First-principles data

Crystal & Space group & System & Functional & Remark & Result & measured \\
\hline
Sc₅AlN₆ & C2/m & biaxially strained by -0.8% in the (001) plane & DFT (LDA) & doubtful: the gap is so narrow that the bands may be crossed or inverted & calculated direct gap E_g,dir 0.636 eV & - \\
NaCd₄P₃ & R3̄m & - & DFT (LDA) & - & average volume per atom 21 Å³ per atom & - \\
L12 Au₃Pd & Pm3̄m & - & DFT (r2SCAN) & - & mean carrier speed at the Fermi energy 9.069 10⁵ m/s; Hill shear modulus 25.07 GPa; Young's modulus (Voigt–Reuss–Hill average) 71.46 GPa; second-order elastic constant C11 179.4 GPa; second-order elastic constant C12 150.0 GPa; second-order elastic constant C44 35.84 GPa & - \\
pyrophanite (MnTiO₃) & R3̄ & - & revTPSS & - & net magnetization 0.0 Bohr magnetons per atom & - \\
Ru₂MoNi & P2/m & - & DFT (PBEsol) & - & ρ 11.12 g/cm3; mean nearest-neighbour (NN) spacing 2.528 Å; lattice constant a 2.613 Å; b-axis length 4.300 Å; unit cell dimension c 4.765 Å; conventional unit-cell parameter β 95.31 deg & - \\
BiSe & P63/mmc & - & r2SCAN+D3(BJ) & doubtful: it includes the strain energy of another functional's geometry & ΔE (vs. P3̄m1 phase) 223.3 meV atom⁻¹ & - \\
NiFe & R-3m & -1% uniaxial strain along [11-20] & MACE-MPA-0 (machine-learned potential) & - & average volume per atom 11 Å³ per atom & unstrained NiFe (P4/mmm): volume = 11.49 Å³/atom (diffraction) \\
CdSnO₃ & C2/m & -3% biaxial strain in (010), no Poisson relaxation & DFT (PBE) & - & energy relative to the unstrained structure 20.39 meV atom⁻¹; ⟨σ_∥⟩ (tension positive) -7.462 GPa & - \\
HgIn & R3̄m & - & DFT (LDA) & - & average volume per atom 24 Å³ per atom & volume = 24.34 Å³/atom (diffraction) \\
Mg₃PAs & Cmme & - & AM05 & - & m_h* (harmonic average over directions) 0.447 m_e & - \\
CrBr2 & P-1 & +1% biaxial strain in the (001) plane, other dimensions held & PBE+D3(BJ) & doubtful & electron band mass 1.17 m_e & - \\
Hf₃NbN₄ & C2/m & C2/m configuration, 46% heteroatomic pairs & PET-MAD-S 1.6 (machine-learned potential) & - & ΔE relative to the C2/m ordered structure (42% unlike pairs) 0.798 meV atom⁻¹ & - \\